Simulation summary

DFT-PBEsol predicts that LiTaSe3 [R3c] has a hole eff. mass (directional harmonic avg.) of 0.322 m₀, a Voigt–Reuss–Hill shear modulus of 21.16 GPa, a Hill-averaged Young's modulus of 55.93 GPa, an elastic stiffness constant C11 of 84.77 GPa and an elastic stiffness constant C12 of 28.42 GPa.
DFT-HSE06 predicts that ZrTlAl₂ [P4/mmm, No. 123] has a density of states within about 0.2 eV of the Fermi energy of 0.471 states/eV per atom.
MS0 gives Hf₆Co₄Cu₅Au [Amm2, No. 38] (-1.6% uniaxial strain along [001]) a density of states within about 0.4 eV of the Fermi energy of 0.721 states/eV per atom.
MS1 predicts that CaBr₂ [R3̄m, No. 166] has a hole eff. mass (directional harmonic avg.) of 1.028 m₀.
PBEsol+SOC predicts that CsTiSe₂ [C2/c, No. 15] has a largest single-site spin moment (m_max) of 0.820 Bohr magnetons and a largest magnitude of the atomic orbital moment μ_L of 0.008 Bohr magnetons.
DFT-PBEsol gives ordered KTaSe₁.₅S₀.₅ [P3m1, No. 156] a compression modulus of 70 GPa.
SCAN gives AuSbAs [P2₁3, No. 198] a calculated E_g of 0.00 eV.
DFT-r2SCAN gives Pt5Rh2Al7 [Cmmm] a density of states within about 0.4 eV of the Fermi energy of 0.369 states/eV per atom.
DFT-PBEsol predicts that MnFePtNi [Imm2] has a density of states within about 0.4 eV of the Fermi energy of 1.297 states/eV per atom, a Voigt–Reuss–Hill shear modulus of 100.1 GPa, a Hill-averaged Young's modulus of 253.5 GPa, a largest single-site spin moment (m_max) of 2.718 Bohr magnetons, a ν_VRH of 0.266 and a longitudinal wave velocity of the polycrystalline aggregate of 5.005 km s⁻¹.
MACE-MPA-0 (machine-learned potential) gives LaSm₅IrSe₂ [Amm2, No. 38] a Voigt–Reuss–Hill shear modulus of 22.94 GPa, a Hill-averaged Young's modulus of 61.12 GPa, a ν_VRH of 0.332, a longitudinal wave velocity of the polycrystalline aggregate of 3.256 km s⁻¹, a transverse wave speed c_T in a polycrystalline solid of 1.633 km s⁻¹ and an elastic-constant Debye temperature T_D of 182.7 K.
DFT-r2SCAN predicts that IrMoO₅ [Amm2, No. 38] has a density of states within about 0.2 eV of the Fermi energy of 0.245 states/eV per atom.
DFT-PBEsol predicts that Hf₅Al₃ [I4/mcm, No. 140] has a density of states within about 0.4 eV of the Fermi energy of 0.997 states/eV per atom.
DFT-r2SCAN predicts that Ta₂NiAs [P2₁/m, No. 11] (-1% biaxial strain in the (100) plane) has a calculated E_g of 0.00 eV.
DFT-r2SCAN predicts that Cu₂CdSnS₄ [Fmm2, No. 42] has a lattice parameter a of 7.896 Å, a lattice parameter b of 7.902 Å, a c lattice constant of 10.88 Å, a mass density of 4.761 g/cc and a mean nearest-neighbour distance of 2.356 Å. When Cu2CdSnS4 (tetragonal, I-42m) is measured, the density is 4.77 g/cm³ (X-ray density).
DFT-PBEsol predicts that ordered Rb₀.₅K₀.₅Br₀.₅I₀.₅ [P4/mmm, No. 123] (+1.6% biaxial strain in the (110) plane) (remark: without LO-TO splitting) has a highest-frequency Γ mode without LO–TO splitting of 117 1/cm.
DFT (LDA) predicts that CO₂ [P4₂/mnm, No. 136] (at 1 GPa) has a calculated E_g of 6.37 eV.
BEEF-vdW gives Cs₂UO₂I₄ [C2/m, No. 12] an enthalpy of formation of -2.02 eV per atom.
DFT-HSE06 predicts that OsTe₂Br₁₂ [C2/m, No. 12] has a net magnetization of 0.13 μB/atom.
r²SCAN+D3(BJ) predicts that C₆H₂F₄O₂ [P2₁/c, No. 14] (+1% biaxial strain in the (010) plane) (remark: without LO-TO splitting) has a highest-frequency Γ mode without LO–TO splitting of 3459 1/cm.
DFT-r2SCAN gives Ti₃TaSn₂ [P3̄m1, No. 164] a lattice parameter a of 4.694 Å, a c lattice constant of 5.713 Å, a mass density of 8.562 g/cc and a mean nearest-neighbour distance of 2.785 Å.
DFT-r2SCAN gives K₂Ni₂O₃ [P4₃2₁2, No. 96] a net magnetization of 0.00 μB/atom.
HLE17 predicts that MgHgZnS₃ [Imm2, No. 44] has an electron effective mass m* of 0.25 m₀.
DFT-r2SCAN predicts that Ce₂MoO₆ [I4̄2m, No. 121] has a density of states within about 0.2 eV of the Fermi energy of 1.781 states/eV per atom, a degree of spin polarisation around E_F of 99.88 % and a largest single-site spin moment (m_max) of 0.711 Bohr magnetons.
DFT (LDA) predicts that Ge₂H₁₂B₂N₂ [P2₁/c, No. 14] (at 2 GPa) has a hole eff. mass (directional harmonic avg.) of 1.360 m₀.
DFT-HSE06 gives hexagonal C40 TiSi₂ (+1% uniaxial strain along [1-100]) a volume per atom of 14.0 Å^3/atom. When unstrained TiSi2 (Fddd) is measured, the volume is 14.14 Å³/atom (diffraction).
MS0 predicts that SrNa₂S₂ [P3̄m1, No. 164] has an enthalpy of formation of -1.67 eV per atom.
LAK gives W₂Mo₂NbCrC₆ [Cm, No. 8] (-1.2% biaxial strain in the (001) plane) a density of states within about 0.4 eV of the Fermi energy of 0.324 states/eV per atom.
EAM (force field) predicts that CoCu₂Al₄ [C2/m, No. 12] (remark: doubtful: it relaxed to a cell whose proportions differ from the given one's by over 8%) has a volume per atom of 14.6 Å^3/atom.
DFT-r2SCAN predicts that ordered CrSeCl₀.₅I₀.₅ [Pmm2, No. 25] has a net magnetization of 1.00 μB/atom.
DFT-r2SCAN predicts that TiAu₂ [I4/mmm, No. 139] (+1.2% shear strain between [100] and [001]) has a net magnetization of 0.19 μB/atom.
DFT-PBEsol predicts that Li₂PtAl [F4̄3m, No. 216] has a lattice parameter a of 5.993 Å, a mass density of 7.280 g/cc and a mean nearest-neighbour distance of 2.595 Å. Experimentally, Li2PtAl (F-43m) has a = 5.996 Å (diffraction).
DFT-PBEsol gives Pt3Rh3Al2 [Pmmm] an enthalpy of formation of -0.60 eV per atom.